Simulation summary

Within DFT-r2SCAN, LiBiOSe in P4/nmm (-2.25% biaxial strain in the (001) plane) is found to have a calculated band gap of 1.83 eV. Within DFT (LDA), A15 Mo3Ir is found to have a volume of 14.8 Å³ per atom. Within MS2, AlAu intermetallic in P-3m1 (superlattice with 2/2 periodicity) is found to have a calculated band gap of 0.00 eV. Experiment gives AlAu (monoclinic B31, P21/m) a band gap of 0 eV (metallic, no gap). the rubidium magnesium copper selenide RbMgCuSe2 in Cmme was studied in MACE-MPA-0 (machine-learned potential) (remark: without LO-TO splitting), where its top optical phonon equals 293 cm⁻¹. Zn4S2SeTe in R3m was studied in DFT-HSE06, where its calculated smallest direct gap equals 1.243 eV and its hole mass (harmonic mean over directions) equals 0.314 m_e. Sc3PtNi2 intermetallic in P4/mmm was studied in DFT-PBEsol, where its energy of formation equals -0.74 eV per atom. Ni4Au intermetallic in C2/m (same cell size and shape as Pt4Au) was studied in PBEsol+SOC, where its calculated band gap equals 0.00 eV. Within EAM (force field), hcp elemental silver (+0.75% shear, axes [11-20] and [0001]) (remark: without LO-TO splitting) is found to have a top optical phonon of 172 cm⁻¹. Within SOGGA, LaScO3 in P-6m2 is found to have a lowest optical phonon at the zone centre (negative if imaginary) of 112.7 cm⁻¹, a mean electronic relative permittivity of 4.029 and a long-wavelength refractive index (mean over directions) of 2.007. Experimentally, LaScO3 (Pnma) has a refractive index of 2.11 (film, ellipsometry at 400 nm). zirconium diantimonide in I4/mcm was studied in LDA+SOC, where its density of states within about 0.2 eV of the Fermi level equals 0.233 states/eV per atom. Within rVV10, H2InIBr4 in P1 is found to have a calculated band gap of 1.86 eV. Within PBE0, the manganese platinum oxide MnPtO4 in P-1 is found to have a calculated band gap of 2.88 eV.